Simulation summary

Ni2InSb (space group Fm-3m)
functional: GGA-PBE
electronic DOS in a window of about ±0.2 eV centered on the Fermi energy: 0.523 states/eV per atom
average band velocity magnitude at EF: 4.691 10⁵ m/s

tetragonal copper(I) iodide, [110] axis strained uniaxially by +2%
functional: PET-OMAD-S+D3(BJ) (machine-learned potential)
frequency of the lowest Γ-point optical mode (negative values denote imaginary frequencies): 18.24 cm⁻¹

MnVO4 (space group P2_1/c, monoclinic), biaxially strained by +1.6% in the (010) plane
functional: WC
electronic DOS in a window of about ±0.4 eV centered on the Fermi energy: 0.332 states/eV per atom
spin polarization near the Fermi level: 65.17 %
largest single-site spin moment (m_max): 3.033 Bohr magnetons

LiFeP (space group P4/nmm, tetragonal), [001] axis strained uniaxially by -1.5%
functional: DFT-LDA
atomic volume: 12 A^3/atom

Zn4P3 (space group R-3m, rhombohedral)
functional: rev-vdW-DF2
electronic DOS in a window of about ±0.2 eV centered on the Fermi energy: 0.480 states/eV per atom

hcp Rh (space group P63/mmc)
functional: r2SCAN meta-GGA
electronic DOS in a window of about ±0.2 eV centered on the Fermi energy: 1.592 states/eV per atom
average band velocity magnitude at EF: 4.202 10⁵ m/s

Ga2AlSb3 (space group Imm2), at 6 GPa
functional: PBE+D3(BJ)
computed band-gap energy: 0.8 eV

ZnHfO3 (space group R3c, rhombohedral)
functional: SevenNet-l3i5 (machine-learned potential)
enthalpy of formation: -2.6 eV atom⁻¹

zinc-blende InAs (space group F-43m), +1.5% biaxial strain in the (110) plane
functional: GGA-PBE
remark: without LO-TO splitting
ω_max(Γ): 197 cm⁻¹
expt.: unstrained InAs (F-43m): highest zone-centre phonon = 215 cm⁻¹ (polycrystal, far-infrared reflectivity)

mullite-type Bi2Al4O9, biaxially strained by -2.25% in the (001) plane
functional: PET-OMat-S+D3(BJ) (machine-learned potential)
atomic volume: 12 A^3/atom
expt.: unstrained Bi2Al4O9 (Pbam): volume = 11.91 Å³/atom (diffraction)

IrPd2NiGe2 (space group P-4m2, tetragonal)
functional: GGA-PBE
lattice parameter along the a axis: 3.729 Å
lattice constant c: 6.435 Å
ρ: 11.30 g/cc
mean NN distance: 2.455 Å

ScGa2N3 (space group P3m1, trigonal)
functional: GGA-PBE
ρ: 4.928 g/cc
mean NN distance: 1.991 Å
lattice parameter along the a axis: 3.295 Å
lattice constant c: 8.113 Å
average Sc-site bond length (4 nearest neighbors): 2.070 Å

ordered Sr0.5Ca0.5RuO3 (space group Amm2, orthorhombic)
functional: rev-vdW-DF2
remark: doubtful: it includes the strain energy of another functional's geometry
enthalpy of formation: -2.0 eV atom⁻¹

L10 NiPd (space group P4/mmm, tetragonal)
functional: WC
electronic DOS in a window of about ±0.2 eV centered on the Fermi energy: 1.690 states/eV per atom
average band velocity magnitude at EF: 2.718 10⁵ m/s
spin polarization near the Fermi level: -76.14 %
largest single-site spin moment (m_max): 0.798 Bohr magnetons

RbCuMnN2 (space group P-4m2)
functional: MACE-MPA-0 (machine-learned potential)
remark: without LO-TO splitting
ω_max(Γ): 471 cm⁻¹

Pb2TiSnO6 (space group Pmm2, orthorhombic), biaxially strained by +2% in the (100) plane
functional: GGA-PBEsol
electron effective mass: 0.57 m₀

zirconium ditelluride, sheet
functional: r2SCAN meta-GGA
electronic DOS in a window of about ±0.2 eV centered on the Fermi energy: 0.164 states/eV per atom

CuSbCl4 (space group P2/m, monoclinic)
functional: HSE06 hybrid DFT
computed lowest direct band-gap energy E_dir: 1.771 eV

ordered InAs0.5Sb0.5 (space group P-4m2, tetragonal)
functional: PET-MAD-S 1.6 (machine-learned potential)
remark: without LO-TO splitting
ω_max(Γ): 198 cm⁻¹

HfSiC2 (space group P6_3mc, hexagonal), biaxially strained by +1% in the (0001) plane
functional: GGA-PBE
computed lowest direct band-gap energy E_dir: 1.123 eV

HfO2 (space group P42/nmc), -1% biaxial strain in the (001) plane
functional: GGA-PBE
remark: doubtful
reciprocal of the direction-averaged inverse hole effective mass: 1.208 m₀

YMn3Nb3Ge6 (space group P6mm, hexagonal), biaxially strained by +1.6% in the (0001) plane
functional: vdW-DF-C09
electronic DOS in a window of about ±0.4 eV centered on the Fermi energy: 0.513 states/eV per atom
spin polarization near the Fermi level: 7.38 %
largest single-site spin moment (m_max): 2.148 Bohr magnetons

HgZn5Te6 (space group Cm, monoclinic), biaxially strained by -3% in the (100) plane
functional: r2SCAN meta-GGA
atomic volume: 28 A^3/atom

ZrCuHg2 (space group F-43m, cubic), +3% equibiaxial strain in (001), other strain components zero
functional: GGA-PBE
computed band-gap energy: 0.0 eV

SnZnO2 (space group P4mm, tetragonal)
functional: r2SCAN meta-GGA
computed band-gap energy: 1.8 eV

Ti2W2RuCu3 (space group I4mm, tetragonal)
functional: MACE-MPA-0 (machine-learned potential)
atomic volume: 14 A^3/atom

SnGeSi2O8 (space group P2/m), +2.4% biaxial strain in the (001) plane
functional: HSE06@PBE
computed band-gap energy: 3.7 eV

Mn2PtZn (space group P4mm, tetragonal)
functional: LAK
remark: not the ground state
electronic DOS in a window of about ±0.2 eV centered on the Fermi energy: 0.544 states/eV per atom
average band velocity magnitude at EF: 3.781 10⁵ m/s
spin polarization near the Fermi level: -47.96 %
largest single-site spin moment (m_max): 3.685 Bohr magnetons

La2YAlO6 (space group C2/m)
functional: r2SCAN meta-GGA
electron effective mass: 1.17 m₀

GaBP2 (space group P3m1, trigonal), [0001] axis strained uniaxially by +2%
functional: vdW-DF-C09
frequency of the lowest Γ-point optical mode (negative values denote imaginary frequencies): 117.2 cm⁻¹

ordered Ti0.5Zr0.5S2 (space group P3m1, trigonal), [11-20] axis strained uniaxially by +0.75%
functional: GLLB-SC
computed band-gap energy: 0.9 eV

Fe7Si4 (space group P-6m2, hexagonal), at the lattice parameters of Fe7Ge4
functional: DFT-LDA
net magnetization: 1.0 μ_B/atom